Calculated properties

HISS gives Sr3NbSn2O9 in P-3m1 a cell volume per atom of 13.1 A^3/atom.
LDA gives ordered SrSe1.5S1.5 in P1 (remark: doubtful: it includes the strain energy of another functional's geometry) a ΔH_mix relative to SrSe3 (Pc) and SrS3 (Pc) of 4.085 meV per atom.
r2SCAN gives BeO in F-43m a cell volume per atom of 6.9 A^3/atom. Experiment gives BeO (P63mc) a volume of 6.90 Å³/atom (diffraction).
optB88-vdW predicts that MgInAlSeS3 in P1 has an average electron effective mass of 0.27 m_0.